Computed values

Q: What does r2SCAN give for ordered Hf0.2Zr0.8 [Immm, #71] ((010) in-plane biaxial strain of +1%)?
A: The mean atomic volume is 23.2 Å3/atom.

Q: What does r2SCAN give for NaCl-type CdS ((110) in-plane biaxial strain of -0.5%)?
A: The mean atomic volume is 20.2 Å3/atom.
In experiments on unstrained CdS (F-43m), the volume is 24.81 Å³/atom (diffraction).

Q: What does rVV10 give for Y2H2SeS3 [Pm, #6] (uniaxial strain ε = +1.5% along [010])?
A: The mean atomic volume is 22.4 Å3/atom.

Task: estimate the r2SCAN result for Ba2GaSbO6 [Fm-3m, #225].
Answer: mean atomic volume 13.1 Å3/atom

Task: estimate the PET-OMat-S (machine-learned potential) result for MgAgAs-type ScAuSn (uniaxial strain ε = -2% along [001]).
Answer: mean atomic volume 22.9 Å3/atom
In the lab, unstrained ScAuSn (F-43m) shows a volume of 22.04 Å³/atom (diffraction).

Task: estimate the r2SCAN result for Ti2PdNiZn2In2 [P-4m2, #115].
Answer: mean atomic volume 15.7 Å3/atom

Task: estimate the r2SCAN result for Sc3In2AgSe8 [R3m, #160].
Answer: mean atomic volume 25.7 Å3/atom

Task: estimate the r2SCAN result for BaGaAlSe4 [P4/nbm, #125].
Answer: mean atomic volume 29.3 Å3/atom

Task: estimate the r2SCAN result for cubic antiperovskite K3AuO.
Answer: mean atomic volume 28.6 Å3/atom
In the lab, it shows a volume of 28.78 Å³/atom (diffraction).

Task: estimate the HSE06 result for AuGeAs2 [C2/m, #12] (P = 5 GPa).
Answer: mean atomic volume 19.0 Å3/atom

Q: What does r2SCAN give for B20 CoSi [P2_13, #198]?
A: The mean atomic volume is 10.5 Å3/atom.

Q: What does PBEsol give for Zr3Sn [P6_3/mmc, #194]?
A: The mean atomic volume is 21.5 Å3/atom.
As measured, Zr3Sn (Pm-3n) has a volume of 22.31 Å³/atom (diffraction).

Q: What does MS0 give for MgIr2Sn2 [P-3m1]?
A: The mean atomic volume is 18.5 Å3/atom.

Q: What does PBEsol give for Sc3Pd2Ni [P4/mmm, #123]?
A: The mean atomic volume is 16.7 Å3/atom.

Q: What does rVV10 give for ZrHf2SSe5 [P3m1] (at 1.5 GPa)?
A: The mean atomic volume is 24.4 Å3/atom.

Q: What does r2SCAN give for Zn2PBr [I-42d, #122] (uniaxial strain ε = -1.5% along [001])?
A: The mean atomic volume is 23.4 Å3/atom.